1. SmNi2Sb2 (I4/mmm): BEEF-vdW (remark: not the ground state) formation energy -0.54 eV per atom
2. Nb2Re2S7Te (Pm): HSE06+D3(BJ) calculated band gap 1.04 eV
3. Pt2In3 (P-3m1): HSE06 hybrid DFT bulk modulus 127 GPa
4. Cr5Ga2C3 (R-3m), at 4 GPa: r2SCAN meta-GGA volume 10.3 Å³ per atom
5. Na2Li4UO6 (P-3m1): r2SCAN+D3(BJ)-ATM hole mass (harmonic mean over directions) 3.135 m_e
6. Sr2Zn3Ga4Pb (P-4m2), +1.6% [110] uniaxial strain: r2SCAN meta-GGA lattice constant a 4.470 Å, lattice constant c 11.04 Å, density 6.455 g/cm³, mean distance to the nearest neighbour 2.750 Å, shortest distance from Sr to its first shell of neighbours 3.364 Å, longest distance from Sr to its first shell of neighbours 3.971 Å
7. wurtz-stannite Cu2ZnSiS4: HSE06 hybrid DFT calculated band gap 2.71 eV [experiment: band gap = 3.1 eV (wurtz-stannite, indirect, E parallel to c, extrapolated to 0 K)]
8. Li2ZnGeSe4 (I-42m): r2SCAN meta-GGA calculated band gap 1.71 eV [experiment: Li2ZnGeSe4 (monoclinic, Pc): band gap = 1.86 eV]
9. CaPtAl4Ge2 (R-3m): r2SCAN meta-GGA density of states within about 0.2 eV of the Fermi level 0.303 states/eV per atom
10. HfOI2 (R3m), at 0.5 GPa: rev-vdW-DF2 calculated smallest direct gap 1.042 eV
11. CaLa2Zn6 (P6/mmm): GGA-PBEsol volume 21.5 Å³ per atom
12. C4H5BrClN3 (P-1), +4.5% (001) biaxial strain: r2SCAN+D3(BJ) (remark: doubtful) hole mass (harmonic mean over directions) 2.354 m_e
13. LaCoSiP (P4/nmm), keeping the LaIrSiP lattice: HSE06 hybrid DFT transverse speed of sound in a polycrystal 2.581 km/s, elastic Debye temperature 312.7 K
14. Pb3Ti2SnO9 (Cm), -4.5% [001] uniaxial strain: r2SCAN meta-GGA lattice constant a 10.06 Å, lattice constant b 5.705 Å, lattice constant c 6.631 Å, density 8.556 g/cm³, mean distance to the nearest neighbour 2.032 Å, shortest distance from Sn to its first shell of neighbours 1.996 Å
15. C22H32Se4 (P-1): HSE06+D3(BJ) calculated smallest direct gap 2.451 eV, hole mass (harmonic mean over directions) 1.842 m_e
16. ordered SnS0.5Se0.5, two-dimensional structure: PBE0@PBE ionization potential 4.69 eV
17. Rb2CaMgSb2 (P-4m2), +1% [001] uniaxial strain: r2SCAN meta-GGA calculated smallest direct gap 1.651 eV
18. ScNbO4 (Cmmm), -0.8% uniaxial strain along [100]: DFT-LDA volume 11.4 Å³ per atom
19. C4H4Br2HgN2 (C2/c): r2SCAN+D3(BJ) elastic Debye temperature 158.4 K
20. Ca2Al2S5 (P-3m1): rSCAN mean electron effective mass 0.31 electron masses
21. KGaTe2 (I-42d): evGW0@r2SCAN calculated smallest direct gap 2.732 eV
22. ZrTiAs2Se2 (C2/m): GGA-PBEsol volume 18.7 Å³ per atom
23. Ba2WCuO6 (I4/mmm): GGA-PBEsol density of states within about 0.2 eV of the Fermi level 0.139 states/eV per atom, spin polarisation near the Fermi level -16.84 %, largest spin moment on one atom 0.549 μB
24. In3Se2S (P3m1): MS-PBEl hole mass (harmonic mean over directions) 0.311 m_e
25. La2Pt4InSi3 (P-4m2), -1% biaxial strain in the (001) plane: r2SCAN meta-GGA strain normal to the (001) plane 1.235 %
26. InN (F-43m): MACE-MPA-0 (machine-learned potential) volume 16.2 Å³ per atom [experiment: InN (P63mc): volume = 15.39 Å³/atom (diffraction)]
27. ordered Ga2S2Te0.5Se0.5 (Cm): rev-vdW-DF2 density of states within about 0.2 eV of the Fermi level 0.184 states/eV per atom
28. V2Cu5Pd (P-4m2): r2SCAN meta-GGA density of states within about 0.2 eV of the Fermi level 1.009 states/eV per atom
29. Cu2ZnSiTe2Se2 (Fmm2), at 8 GPa: r2SCAN meta-GGA volume 21.5 Å³ per atom
30. InScPt2Ga2 (P-3m1), at 7.5 GPa: DFT-LDA calculated band gap 0.00 eV
31. Ta4Al2CN (P-3m1): r2SCAN meta-GGA lattice constant a 3.019 Å, lattice constant c 14.21 Å, density 11.90 g/cm³, mean distance to the nearest neighbour 2.344 Å
32. ordered Mg0.5Cd0.5Se (P-4m2): GGA-PBEsol calculated smallest direct gap 1.430 eV